Computed values

r²SCAN+rVV10 gives a random solid solution of Mo0.629W0.371Se2 (R3m) a V/N of 20.7 Å³ per atom. r²SCAN+U+rVV10 gives rhombohedral CaMn3Br8 (R-3m) a V/N of 28.2 Å³ per atom. r2SCAN meta-GGA predicts that a random solid solution of ScNb0.1Ta0.9O4 (P2/c) has a V/N of 11.6 Å³ per atom. r2SCAN meta-GGA predicts that tetragonal TiMn2Pt (P4/mmm) has a V/N of 14.8 Å³ per atom. r²SCAN+rVV10 predicts that a random alloy of Mo0.95Pt0.05S2 (R3m) has a V/N of 18.2 Å³ per atom. r²SCAN+rVV10 predicts that monoclinic Sr3Al2As4 (C2/c) has a V/N of 26.6 Å³ per atom. r2SCAN meta-GGA predicts that monoclinic GdY15O24 (C2) has a V/N of 15.0 Å³ per atom. r²SCAN+U predicts that a random solid solution of Y0.75Ca0.25TiO3 (Pnma) has a V/N of 11.5 Å³ per atom. r2SCAN meta-GGA predicts that Y2Ni12P7 (P-6) has a V/N of 12.2 Å³ per atom. r²SCAN+rVV10 predicts that rhombohedral Bi2GeTe4 (R-3m) has a V/N of 32.5 Å³ per atom. In the lab, it shows a volume of 29.61 Å³/atom (diffraction). r2SCAN meta-GGA gives hexagonal CeRu3B2 (P6/mmm) a V/N of 13.1 Å³ per atom. When it is measured, the volume is 13.19 Å³/atom (diffraction). r²SCAN+U gives a random solid solution of Ni1.5Co0.5GeO4 (Fd-3m) a V/N of 10.1 Å³ per atom. r²SCAN+rVV10 gives tetragonal LaCmO2Br2 (P4mm) a V/N of 20.6 Å³ per atom. r²SCAN+U predicts that a random solid solution of Fe0.75Sc0.25F3 (R-3c) has a V/N of 13.4 Å³ per atom. r²SCAN+rVV10 predicts that monoclinic Ge5F12 (P21/c) has a V/N of 14.2 Å³ per atom. In experiments on it, the volume is 15.12 Å³/atom (diffraction). r2SCAN meta-GGA gives a random solid solution of Ga0.75Fe0.25P (F-43m) a V/N of 20.0 Å³ per atom. r2SCAN meta-GGA gives BaCu8P4 (I4/m) a V/N of 15.2 Å³ per atom. Measurements on BaCu8P4 (I4/m) find a volume of 15.49 Å³/atom (diffraction). r2SCAN meta-GGA gives a random solid solution of YGdO3 (Ia-3) a V/N of 15.3 Å³ per atom. r2SCAN meta-GGA predicts that a random solid solution of In0.933B0.067N (P63mc) has a V/N of 14.9 Å³ per atom. r2SCAN meta-GGA predicts that a random solid solution of ZrGe0.65Si0.35O4 (I41/a) has a V/N of 10.3 Å³ per atom. r²SCAN+U predicts that a random solid solution of V0.25Ti0.75O2 (Pmma) has a V/N of 10.3 Å³ per atom. r²SCAN+rVV10 gives monoclinic HgGeBr4 (C2/m) a V/N of 29.3 Å³ per atom. r²SCAN+U predicts that a random solid solution of Ni2Si0.5Ge0.5O4 (Fd-3m) has a V/N of 9.7 Å³ per atom. r2SCAN meta-GGA predicts that YRuO3 (Pnma) has a V/N of 11.4 Å³ per atom.